Calculated properties

PET-OMAD-S+D3(BJ) (machine-learned potential) predicts that Mg2SSe (space group Ima2) has a volume of 23.5 Å³ per atom.
LDA predicts that HfTiNb2N4 (space group P2/m) (+0.75% biaxial strain in the (001) plane) has a density of states within about 0.2 eV of the Fermi level of 0.398 states/eV per atom.
PET-OMat-S (machine-learned potential) gives Cd3Hg3S5Se (space group #8) a lowest optical phonon at the zone centre (negative if imaginary) of 23.65 cm⁻¹.
PBEsol predicts that an atomically thin sheet of PdTa2S4Se2 has an energy of formation of -0.82 eV per atom.
revPBE predicts that LuAlO3 (space group #194) has a volume of 11.9 Å³ per atom.
Experiment gives unstrained WSe2 (P63/mmc) a volume of 20.15 Å³/atom (diffraction). rev-vdW-DF2 gives 2H-WSe2 (space group P63/mmc) (+1% biaxial strain in the (0001) plane) a volume of 21.3 Å³ per atom.
Measurements on CuO (monoclinic, C2/c) find a formation enthalpy of -155.2 kJ/mol (298 K). MACE-MPA-0 (machine-learned potential) gives CuO (space group #186) (remark: doubtful: it includes the strain energy of another functional's geometry) an energy of formation of -0.56 eV per atom.
HSE06@PBE gives AgBiO2 (space group #99) a calculated smallest direct gap of 1.631 eV.